Computed values

| Formula | Symmetry | Functional | Remark | Result | measured |
|---|---|---|---|---|---|
| LaSc2Al3 | P4/mmm | r2SCAN | metallic, and in good metals electrons carry most of the heat | bulk/shear modulus ratio 1.73; longitudinal sound velocity 5.54 km/s; transverse sound velocity 3.16 km/s; vm 3.52 km/s; Debye temperature (ΘD) 375 K; κL,min 0.85 W/(m K) | - |
| Ba5Bi2OS | P4/mmm | r²SCAN+rVV10 | - | electron effective mass m* 0.29 m_0 | - |
| triclinic BaNiP2O7 | No. 2 | r²SCAN+U | - | pressure coefficient of the band gap dE_g/dP 10.9 meV/GPa; calculated dE_g/d ln V -0.60 eV; calculated dE_g^dir/d ln V -0.78 eV; fractional change in magnetic moment per fractional change in volume 0.01; incompressibility K 55.4 GPa | - |
| monoclinic Ta2Nb4Si3C3 | No. 15 | r2SCAN | - | DOS at the Fermi level 0.29 per eV per atom | - |
| rhombohedral TlBiS2 | No. 166 | r²SCAN+rVV10 | - | incompressibility 49 GPa | bulk modulus 37.6 GPa |
| monoclinic Cs2Er2PuS6 | No. 12 | r²SCAN+rVV10 shifted to the HSE06 gap | - | RI at 589 nm (close to the ab-plane normal) 2.10; refractive index at 589 nm for light polarized at 34° to a 2.33; n(589 nm) at 34° from the b axis 2.39 | - |
| tetragonal Zr4Ag3Au | No. 99 | r2SCAN | - | (ρλ)_max (worst transport axis) 16.7 ×10⁻¹⁶ Ω m² | - |
| orthorhombic FrNiTiOF5 | No. 74 | r²SCAN+U | - | electron effective mass m* 2.00 m_0 | - |